First-principles data

cubic boron arsenide | r2SCAN+D3(BJ) | volume 13.5 Å³/atom; vs experimental value: volume = 13.63 Å³/atom (diffraction)
tetragonal Ga3Sb2As (I-4m2) | PET-OMAD-S (machine-learned potential) | volume 26.5 Å³/atom
tetragonal NbSiAs (P4/nmm) | DFT (PBEsol) | volume 15.8 Å³/atom; vs experimental value: volume = 16.04 Å³/atom (diffraction)
tetragonal HfZrSi2O8 (I-4m2) | DFT (PBE) | volume 11.1 Å³/atom
half-Heusler TiPtSn (F-43m) | AM05 | volume 19.5 Å³/atom; vs experimental value: volume = 19.48 Å³/atom (diffraction)
tetragonal B2NAs (P-4m2), +1.5% uniaxial strain parallel to [110] | GFN1-xTB (tight binding) | volume 9.6 Å³/atom
MoSiC2 (P63mc) | PET-OMAD-S (machine-learned potential) | volume 11.4 Å³/atom
CrB-type VB (Cmcm) | BLYP | volume 9.4 Å³/atom; vs experimental value: volume = 9.16 Å³/atom (295 K, diffraction)